{"compound": "TaW3S7Te", "space_group": "P3m1", "method": "rev-vdW-DF2", "volume [Å³ per atom]": 19.1}
{"compound": "ordered AgAl0.5Ga0.5Se2", "space_group": "I-4", "system": "-1.6% biaxial strain in the (001) plane", "method": "r2SCAN meta-GGA", "volume [Å³ per atom]": 24.5}
{"compound": "intermetallic CrRu6Sn", "space_group": "P4/mmm", "method": "PET-OMat-S (machine-learned potential)", "volume [Å³ per atom]": 14.4}
{"compound": "barium strontium tin oxide (Ba2SrSn3O9)", "space_group": "Cmmm", "method": "GGA-PBEsol", "volume [Å³ per atom]": 13.8}
{"compound": "CuIn2AsSe2", "space_group": "I-4m2", "method": "HSE06 hybrid DFT", "volume [Å³ per atom]": 25.9}
{"compound": "tetragonal indium monotelluride", "system": "-2.4% biaxial strain in the (100) plane", "method": "BEEF-vdW", "volume [Å³ per atom]": 34.3, "experiment": "unstrained InTe (Fm-3m): volume 29.22 Å³/atom (diffraction)"}
{"compound": "C2H9N4O4As", "space_group": "Cc", "system": "at 1.5 GPa", "method": "r2SCAN+D3(BJ)-ATM", "volume [Å³ per atom]": 8.5}
{"compound": "barium yttrium oxide (Ba3Y4O9)", "space_group": "R3", "method": "GGA-PBEsol", "volume [Å³ per atom]": 16.7}
{"compound": "N-niobium pentoxide", "method": "PET-OMAD-S (machine-learned potential)", "volume [Å³ per atom]": 14.1, "experiment": "Nb2O5 (C2/c): volume 11.91 Å³/atom (diffraction)"}
{"compound": "yttrium palladium copper silicide (YPd4Cu2Si)", "space_group": "R-3m", "system": "+1.5% biaxial strain in the (0001) plane", "method": "r2SCAN+D3(BJ)-ATM+SOC", "volume [Å³ per atom]": 15.3}
{"compound": "gallium aluminum sulfide (GaAlS3)", "space_group": "Cmc21", "method": "rev-vdW-DF2", "volume [Å³ per atom]": 19.6}
{"compound": "SC16 GaAs", "space_group": "Pa-3", "system": "+0.8% biaxial strain in the (001) plane", "method": "GAM", "volume [Å³ per atom]": 23.6, "experiment": "unstrained GaAs (F-43m): volume 22.59 Å³/atom (diffraction)"}